First-principles data

HSE06 run on HgCd2Se3 (space group #146), Au at the Cd position (AuCd) (site 1 of 2), 1 in 8 finished: theoretical widest gap near the Fermi level = 0.473 eV, theoretical gap between filled and empty levels = 0.000 eV
Hartree-Fock run on Sn2CdMgAs4 (space group #82) finished: theoretical widest gap near the Fermi level = 6.224 eV, theoretical gap between filled and empty levels = 6.224 eV
DD-RSH-CAM run on hexagonal BaTiO3 (space group P63/mmc) finished: theoretical widest gap near the Fermi level = 4.380 eV, theoretical gap between filled and empty levels = 4.380 eV [observed: BaTiO3 (perovskite): band gap 3.2 eV (approximate, undoped)]
HSE12s run on zinc blende carborundum, Au at the Si position (AuSi), 1 in 27 (remark: doubtful: the moment doesn't fit the electron count, so bands are partly filled on this k-mesh) finished: theoretical widest gap near the Fermi level = 0.542 eV, theoretical gap between filled and empty levels = 0.000 eV, net spin moment of the cell = 1.25 μB, largest spin moment on one atom = 0.150 μB [observed: undoped SiC (3C, F-43m): band gap 2.4 eV (indirect)]
PBEsol run on ordered Ga0.25Al0.75N (space group #9), neutral Al-site vacancy (VAl) (site 2 of 3), 32-atom cell (remark: doubtful: the cell isn't fully relaxed) finished: theoretical widest gap near the Fermi level = 1.792 eV, theoretical gap between filled and empty levels = 0.000 eV [observed: Ga0.25Al0.75N (alloy, P63mc): band gap 5.2 eV (film, doped, 295 K, photoluminescence)]
revPBE0 run on Al6GaScN8 (space group #6) finished: theoretical widest gap near the Fermi level = 5.775 eV, theoretical gap between filled and empty levels = 5.775 eV
ωB97X run on bismuth monotelluride (space group #164) (remark: doubtful) finished: theoretical widest gap near the Fermi level = 2.493 eV, theoretical gap between filled and empty levels = 2.493 eV
r2SCAN run on Cs4HClBr2 (space group P2/m), neutral H vacancy, 32-atom cell finished: theoretical widest gap near the Fermi level = 2.344 eV, theoretical gap between filled and empty levels = 0.722 eV
AK13 run on Ga7InP5As3 (space group #6) finished: theoretical widest gap near the Fermi level = 1.799 eV, theoretical gap between filled and empty levels = 1.799 eV
HSE06+D3(BJ) run on InBi2Sb3Te9 (space group #156), neutral Te-site vacancy (VTe) (site 4 of 9), 45-atom cell finished: theoretical widest gap near the Fermi level = 0.458 eV, theoretical gap between filled and empty levels = 0.458 eV
HSE06 run on Al7P2As3Sb2 (space group #160), neutral Al-site vacancy (VAl) (site 4 of 7), 56-atom cell (remark: doubtful: the moment doesn't fit the electron count, so bands are partly filled on this k-mesh) finished: theoretical widest gap near the Fermi level = 0.537 eV, theoretical gap between filled and empty levels = 0.000 eV, net spin moment of the cell = 2.249 μB, largest spin moment on one atom = 0.304 μB
r2SCANh run on In2Al3PAs4 (space group I-4m2) finished: theoretical widest gap near the Fermi level = 1.883 eV, theoretical gap between filled and empty levels = 1.883 eV